Simulation summary

When TaNbFe (Imma) is calculated with MACE-MPA-0 (machine-learned potential), the formation energy is 0.0 eV/atom.
We ran HSE06 on SrCaNCl (P6̄m2) and found that its calculated band gap is 3.3 eV.
When ZnCd₄S₂Se₃ (R3m) (-1% biaxial strain in the (0001) plane) is calculated with DD-r2SCANH, the calculated smallest direct gap is 1.947 eV.
When WTiSi (Pmmn) is calculated with mBEEF, the density of states within about 0.2 eV of the Fermi level is 0.517 states/eV per atom.
When SbTe5 (P2/m) (+3% biaxial strain in the (001) plane, other dimensions held) is calculated with HSE06, the lowest optical phonon at the zone centre (negative if imaginary) is -75.25 cm⁻¹.
We ran SevenNet-l3i5+D3(BJ) (machine-learned potential) on GeInSbSe (P3m1) (on the lattice of GeGaSbSe) and found that its lowest optical phonon at the zone centre (negative if imaginary) is 23.92 cm⁻¹.
When In₂Se₅ (I4/m) is calculated with MACE-MPA-0 (machine-learned potential), the bulk modulus is 13 GPa.
When Sr₂Ca₄TeSe₅ (C2) is calculated with PBEsol, the formation energy is -2.0 eV/atom.
When Pt2Te (P63/mmc) (+1.5% uniaxial strain along [1-100]) is calculated with r2SCAN, the lattice constant a is 3.948 Å, the lattice constant c is 8.814 Å, the density is 14.61 g/cm³, the mean distance to the nearest neighbour is 2.695 Å, the shortest distance from Pt to its first shell of neighbours is 2.695 Å and the longest distance from Pt to its first shell of neighbours is 2.919 Å.
When ZnMoO4 (P21/c) (-1.5% biaxial strain in the (001) plane, other dimensions held) is calculated with PBEsol (remark: without LO-TO splitting), the highest zone-center phonon frequency is 999 cm-1. In the lab, unstrained ZnMoO4 (P2/c) shows a highest zone-centre phonon of 878 cm⁻¹ (powder, FT-Raman).
When Ga₃NPAs (P3m1) (at 10 GPa) is calculated with PBEsol, the lattice constant a is 3.562 Å, the lattice constant c is 8.914 Å, the density is 5.578 g/cm³, the mean distance to the nearest neighbour is 2.123 Å, the shortest distance from P to its first shell of neighbours is 2.242 Å and the longest distance from P to its first shell of neighbours is 2.251 Å.
When ZrMoN (P4/nmm) is calculated with HSE06, the elastic constant C33 is 462.0 GPa, the elastic constant C44 is 125.9 GPa, the Poisson's ratio (Hill average) is 0.258, the longitudinal speed of sound in a polycrystal is 7.524 km/s, the transverse speed of sound in a polycrystal is 4.295 km/s and the elastic Debye temperature is 600.5 K.